According to DFT-PBEsol, anti-Ruddlesden-Popper Sr$_{4}$Sb$_{2}$O (I4/mmm, #139) has an electron band mass of 0.20 m0.
At the DFT-r2SCAN level, CrTaN2 (R-3m) (remark: doubtful: it includes the strain energy of another functional's geometry) shows a formation energy from the elements of -0.8 eV atom⁻¹.
According to GW (G0W0@PBE), ScAlO$_{3}$ (R3c, #161) has a theoretical band gap of 7.3 eV.
According to rSCAN, a 2D slab of ZrSn$_{3}$S$_{8}$ (+1.2% biaxial strain in its plane) has a theoretical band gap of 1.1 eV.
At the DFT (LDA) level, WMoS$_{4}$ (Pmn2$_{1}$, #31) shows a density of states N(E) averaged over approximately E$_{F}$ ± 0.4 eV of 0.306 states/eV per atom.
According to DFT-PBEsol, Fe$_{5}$Co$_{6}$Pt$_{2}$Ni (P4mm, #99) has a formation energy from the elements of 0.0 eV atom⁻¹.
At the MACE-MPA-0+D3(BJ) (machine-learned potential) level, ScTaO4 (Cmmm) shows a bulk modulus K of 198 GPa.
According to PET-OMAD-S+D3(BJ) (machine-learned potential), HfCrO$_{5}$ (C2, #5) (at 8 GPa) has a mean atomic volume of 11 Å³/atom.
At the DFT-PBE level, diamond cubic Si (Fd$\bar{3}$m, #227) shows a mean atomic volume of 21 Å³/atom. Experiment gives it a volume of 20.02 Å³/atom (298 K, diffraction).
According to DFT-PBEsol, CuFe$_{2}$Co$_{2}$Ni$_{7}$ (P$\bar{4}$m2, #115) (+2.25% shear strain between [110] and [001]) has an average distance from each atom to its closest neighbor of 2.417 Å, a distance from copper to the closest atom in its first coordination shell of 2.459 Å and a longest Cu–neighbour distance in the first coordination sphere of 2.510 Å.
According to revPBE, WPdSi (I4mm, #107) (remark: doubtful: it includes the strain energy of another functional's geometry) has a formation energy from the elements of 0.0 eV atom⁻¹.
According to DFT-PBE, TiMoGe (P$\bar{6}$2m, #189) has a density of states N(E) averaged over approximately E$_{F}$ ± 0.2 eV of 0.868 states/eV per atom.
According to PBE+U, Pb4Hf2V2O13 (Imm2) has a maximum local spin moment of 0.000 μ_B.
According to DFT (LDA), ScYN$_{2}$ (C2/m, #12) has a formation energy from the elements of -2.1 eV atom⁻¹.
At the DFT (LDA) level, TiWS3Se (P3m1) shows a density of states at the Fermi level of 0.339 states/eV per atom.
According to WC, tetragonal WO3 (P4/ncc) (+3.6% biaxial strain in the (001) plane) (remark: doubtful) has a hole effective mass (harmonic mean over directions) of 1.540 m0.
At the DFT-r2SCAN level, Mg$_{4}$Si$_{3}$GeN$_{8}$ (P1, #1) shows a theoretical density of 3.501 g/cc, an average distance from each atom to its closest neighbor of 1.829 Å, a cell length a of 5.027 Å, a lattice constant b of 5.325 Å, a unit-cell parameter c of 6.488 Å and a mean distance d$_{avg}$ of the 4 nearest atoms from the Mg site of 2.087 Å.
At the GW (G0W0@PBEsol) level, ScAlN$_{2}$ (P$\bar{6}$m2, #187) shows a theoretical E$_{g}$^dir of 2.716 eV.
According to DFT-PBEsol, CdMn2ZnTe4 (Cm) (+2% biaxial strain in the (001) plane, other dimensions held) has an average distance from each atom to its closest neighbor of 2.716 Å, a distance from cadmium to the closest atom in its first coordination shell of 2.838 Å and a longest Cd–neighbour distance in the first coordination sphere of 2.848 Å.
According to MACE-MPA-0 (machine-learned potential), Ba$_{2}$FeNbO$_{6}$ (P4/mmm, #123) (remark: not the ground state) has a bulk modulus K of 138 GPa.
According to DFT-PBE, Al$_{2}$In$_{2}$BiAs$_{2}$Sb (Pmm2, #25) (-1% uniaxial strain along [010]) has a mean atomic volume of 30 Å³/atom.
According to DFT-r2SCAN, In (I4$_{1}$/amd, #141) has a density of states N(E) averaged over approximately E$_{F}$ ± 0.2 eV of 0.527 states/eV per atom and a Fermi-surface average of v$_{F}$ of 13.34 10⁵ m/s.
At the MACE-MPA-0 (machine-learned potential) level, Pb$_{2}$RuNbO$_{6}$ (P4/mmm, #123) (remark: without LO-TO splitting) shows a highest-frequency Γ mode without LO–TO splitting of 619 1/cm.
According to DFT-PBE, WC (P6$_{3}$mc, #186) has a mean atomic volume of 13 Å³/atom. Experiment gives WC (P-6m2) a volume of 10.32 Å³/atom (diffraction).
At the HSE06@PBE level, HgZn$_{3}$S$_{4}$ (P3m1, #156) (+1.5% biaxial strain in the (0001) plane, other dimensions held) shows a theoretical E$_{g}$^dir of 1.686 eV.
At the MACE-MPA-0 (machine-learned potential) level, ScAsO4 (I-4) shows a bulk modulus K of 22 GPa.
At the DFT-PBEsol level, MnFe$_{6}$Pt (Cmmm, #65) shows a theoretical band gap of 0.0 eV.
At the DFT-PBE level, 6H-SiC (+1% biaxial strain in the (10-10) plane) shows a mean atomic volume of 11 Å³/atom. Experiment gives unstrained SiC (6-layer polytype, P63mc) a volume of 10.36 Å³/atom (diffraction).
At the PET-MAD-S 1.6 (machine-learned potential) level, Pb4Sn3S5Se2 (R3m) (-3% biaxial strain in the (0001) plane) shows a strain energy per atom of 10.27 meV/atom and a mean in-plane stress (negative in compression) of -2.055 GPa.
According to DFT (LDA), Pb$_{2}$BiTaO$_{6}$ (Pmm2, #25) (remark: doubtful: it includes the strain energy of another functional's geometry) has a formation energy from the elements of -2.0 eV atom⁻¹.
At the BLYP level, GeSiN2O (Cc) (+2% uniaxial strain along [010], other dimensions held) shows a strain energy per atom of 2.964 meV/atom and a uniaxial normal stress (compression negative) of 3.483 GPa.
At the DFT-PBEsol level, Ba$_{2}$ZnWO$_{6}$ (Fm$\bar{3}$m, #225) (+2.4% uniaxial strain along [110]) shows an electron band mass of 1.41 m0.